Computed values

crystal & space group & system & method & remark & result & experiment \\
\hline
ordered Mg0.2Hg0.8Se0.4Te0.6 & I-4m2 & - & RPBE & - & formation energy -0.48 eV atom⁻¹ & - \\
InCu2ScO4 & P2/m & +1% (001) biaxial strain, out-of-plane dimension fixed & revPBE & - & m_e* 0.63 mₑ & - \\
Au3CuSn4 & P-3m1 & - & MACE-MPA-0 (machine-learned potential) & - & V/N 22.7 A^3/atom & - \\
B2AlP2As & P3m1 & ε_[0001] = +2.4%, uniaxial & PBE & without LO-TO splitting & highest optical phonon frequency at Γ 709 1/cm & - \\
ordered CsPbCl1.5Br1.5 & P-4m2 & ε_biax = +3% in the (001) plane & PBE & - & directionally averaged hole effective mass (harmonic mean) 0.221 mₑ; average in-plane stress (σ_xx + σ_yy)/2 (tensile > 0) 1.265 GPa & - \\
Ni4Pd3 & R-3m & spin polarisation off & LDA & doubtful: it includes the strain energy of another functional's geometry & total energy relative to the FM-initialised calculation 38.64 meV per Ni atom & - \\
NaHZnP2O7 & P-1 & -3% uniaxial strain along [100] & PBE & - & V/N 11.3 A^3/atom & unstrained NaHZnP2O7 (P-1): volume = 10.75 Å³/atom (diffraction) \\
HfSSe & R3m & - & PET-OMat-S+D3(BJ) (machine-learned potential) & - & V/N 22.6 A^3/atom & - \\
Ca3H2I4 & I4/mmm & at 3 GPa & PET-MAD-S 1.6 (machine-learned potential) & - & V/N 33.4 A^3/atom & - \\
ordered In0.5Ga0.5YN2 & P-42m & ε_biax = -0.75% in the (100) plane & PBE & - & calculated VBM–CBM gap 0.47 eV & - \\
SnO2 & Fddd & - & PBEsol & - & calculated VBM–CBM gap 2.00 eV & SnO2 (rutile, P42/mnm): band gap = 3.8 eV (powder, UV-vis-NIR diffuse reflectance) \\
CaSc2ZrO6 & I-42m & at 5 GPa & rev-vdW-DF2 & - & V/N 11.8 A^3/atom & - \\
FePd & P-3m1 & - & EAM (force field) & - & V/N 13.4 A^3/atom & - \\
Al3YLa2O9 & P-3m1 & - & r²SCAN+D3(BJ)-ATM & - & elastic constant C13 104.6 GPa; elastic constant C33 443.5 GPa; elastic constant C44 130.1 GPa; ν_H 0.227; polycrystalline P-wave velocity 8.137 km/s; shear sound speed (polycrystalline) 4.836 km/s & - \\
ordered AlP0.25As0.75 & R3m & with the lattice vectors of Ga4PAs3 & GFN1-xTB (tight binding) & - & lowest optical-branch frequency at the BZ center (negative for an imaginary mode) 49.70 1/cm & - \\
Mg2SiO4 & Fd-3m & +5.4% shear strain between [001] and [110] & PBE+D3(BJ) & - & m_e* 0.37 mₑ & - \\
BiAgLi2 & Fm-3m & with the lattice vectors of Li2AgSn & LDA & - & density of electronic states g(E) within roughly 0.2 eV on either side of the Fermi level 0.271 states/eV per atom; mean carrier speed at the Fermi energy 8.403 10⁵ m/s & - \\
L12 Zn3Nb & Pm-3m & - & PBEsol & - & density of electronic states g(E) within roughly 0.2 eV on either side of the Fermi level 0.340 states/eV per atom; mean carrier speed at the Fermi energy 5.580 10⁵ m/s; G_H 81.30 GPa; Young's modulus (Voigt–Reuss–Hill average) 204.4 GPa; elastic constant C11 218.7 GPa; elastic constant C12 101.0 GPa & - \\
ordered PtNiGe0.5Si1.5 & Pm & - & WC & doubtful: it includes the strain energy of another functional's geometry & formation energy -0.54 eV atom⁻¹ & - \\
Ga2InSb3 & Cm & Cm-type order, 50% pairs of dissimilar atoms & PBEsol & - & V/N 30.5 A^3/atom & - \\
InCaAs & P-62m & - & PBE & - & mass density 4.876 g cm⁻³; average nearest-neighbor distance 3.050 Å; lattice constant a 7.947 Å; lattice parameter c 4.293 Å; In-site bond length averaged over the 12 nearest neighbours 3.340 Å & - \\
ordered Sn0.2Si0.8C & R3m & +3.6% (11-20) biaxial strain, out-of-plane dimension fixed & GFN1-xTB (tight binding) & - & calculated VBM–CBM gap 1.66 eV & - \\
ScAlO3 perovskite & Pnma & - & BLYP & - & calculated VBM–CBM gap 4.62 eV & - \\
AuLa & Cmcm & - & vdW-DF2 & - & calculated VBM–CBM gap 0.00 eV & - \\
HgMgS2 & P63mc & - & PBEsol & - & mass density 5.000 g cm⁻³; average nearest-neighbor distance 2.477 Å; lattice constant a 4.092 Å; lattice parameter c 13.24 Å; Mg-site bond length averaged over the 4 nearest neighbours 2.462 Å & - \\
Ba2Mn2Sb3Bi & Immm & ε_biax = +3% in the (001) plane & PBE & - & distance from Sb to its farthest first-shell neighbor 3.295 Å; lattice strain Δd/d_0 of the (001) planes -2.744 % & - \\
Ga4Ni & I4/mmm & - & r²SCAN & - & density of electronic states g(E) within roughly 0.4 eV on either side of the Fermi level 0.402 states/eV per atom & - \\
ordered GaP0.75As0.25 & Amm2 & - & PBE & - & V/N 22.0 A^3/atom & - \\
OsTaLi2O6 & R3 & - & MACE-MPA-0 (machine-learned potential) & - & V/N 10.7 A^3/atom & - \\
PtCoFe & Imm2 & - & RPBE & - & net magnetization 1.61 μB/atom & - \\
Ir2Pd2AlAs & P4mm & - & PBEsol & - & formation energy -0.30 eV atom⁻¹ & - \\
Ga4Cr & Immm & - & WC & not the ground state; doubtful: it includes the strain energy of another functional's geometry & formation energy 0.15 eV atom⁻¹ & - \\